With DFT-PBEsol, we obtain for SrSn4 intermetallic in I4/mmm (remark: without LO-TO splitting) a top optical phonon of 163 cm⁻¹.
Calculations on SrBa2SO6 in Fm-3m with DFT-PBEsol (remark: without LO-TO splitting) yield a top optical phonon of 744 cm⁻¹.
Calculations on GeF4 in I-43m (under 1 GPa) with HSE06+D3 (remark: without LO-TO splitting) yield a top optical phonon of 759 cm⁻¹.
With DFT-r2SCAN, we obtain for Hf4Cr intermetallic in I4/m (remark: without LO-TO splitting) a top optical phonon of 227 cm⁻¹.
Calculations on MoN in P63/mmc with MACE-MPA-0 (machine-learned potential) (remark: without LO-TO splitting) yield a top optical phonon of 622 cm⁻¹.
Calculations on Li3Sn intermetallic in Fm-3m (under 3 GPa) with DFT-HSE06 (remark: without LO-TO splitting) yield a top optical phonon of 397 cm⁻¹.
With r²SCAN+D3(BJ), we obtain for SiS2-type BeI2 (remark: without LO-TO splitting) a top optical phonon of 499 cm⁻¹.
With DFT-PBEsol, we obtain for Ba4NiZn intermetallic in P4/mmm (remark: without LO-TO splitting) a top optical phonon of 117 cm⁻¹.
With DFT-PBEsol, we obtain for B-V2O5 in C2/c (shear strain of +1.5% between the [001] and [010] directions) (remark: without LO-TO splitting) a top optical phonon of 945 cm⁻¹. As measured, unstrained V2O5 (layered V2O5 (PDF 41-1426), Pmmn) has a highest zone-centre phonon of 996 cm⁻¹ (powder, operando Raman spectroscopy).
Calculations on barium oxide (BaO2) in Cmcm with DFT-HSE06 (remark: doubtful: it relaxed to a cell whose proportions differ from the given one's by over 8%; without LO-TO splitting) yield a top optical phonon of 937 cm⁻¹. Measurements on BaO2 (I4/mmm) find a highest zone-centre phonon of 843 cm⁻¹ (powder, Raman).
Calculations on yttrium silver fluoride (YAgF4) in P4/mmm with PET-MAD-S 1.6 (machine-learned potential) (remark: without LO-TO splitting) yield a top optical phonon of 415 cm⁻¹.
With DFT-HSE06, we obtain for TiWCoCu in Pmmm (+2% uniaxial strain along [001]) (remark: without LO-TO splitting) a top optical phonon of 342 cm⁻¹.
Calculations on ordered ZrIn0.5Al0.5 in P4/mmm (under biaxial strain of +1% in the (100) plane) with DFT-PBEsol (remark: without LO-TO splitting) yield a top optical phonon of 300 cm⁻¹.
With DFT-PBEsol, we obtain for YSc2In3S6 in C2/m (remark: without LO-TO splitting) a top optical phonon of 292 cm⁻¹.
Calculations on Mn2Fe3 intermetallic in Fmmm (under 3 GPa) with MEAM (force field) (remark: without LO-TO splitting) yield a top optical phonon of 275 cm⁻¹.
With MACE-MPA-0 (machine-learned potential), we obtain for LaNi2B2C in I4/mmm (remark: without LO-TO splitting) a top optical phonon of 1210 cm⁻¹.
With DFT-r2SCAN, we obtain for Ag2Al3 intermetallic in P-3m1 (remark: without LO-TO splitting) a top optical phonon of 298 cm⁻¹.
Calculations on EuAgSeF in P4/nmm (+1% uniaxial strain along [110]) with PET-OMat-S (machine-learned potential) (remark: without LO-TO splitting) yield a top optical phonon of 259 cm⁻¹.
With DFT-PBEsol, we obtain for cadmium zinc telluride (Cd4Zn3Te7) in R3m (remark: without LO-TO splitting) a top optical phonon of 191 cm⁻¹.
Calculations on B2PAs in Pmc21 (under biaxial strain of +1.2% in the (001) plane) with DFT-PBEsol (remark: without LO-TO splitting) yield a top optical phonon of 757 cm⁻¹.
Calculations on MgCdHg2Te4 in I-42m with DFT-r2SCAN (remark: without LO-TO splitting) yield a top optical phonon of 242 cm⁻¹.
Calculations on PbThCs2SeS3 in Pm with DFT-PBEsol (remark: without LO-TO splitting) yield a top optical phonon of 271 cm⁻¹.
Calculations on ScPtCu intermetallic in Cmcm with DFT-PBEsol (remark: without LO-TO splitting) yield a top optical phonon of 258 cm⁻¹.
Calculations on ordered Mg0.75Hg0.25Se in R-3m with DFT-PBEsol (remark: without LO-TO splitting) yield a top optical phonon of 311 cm⁻¹.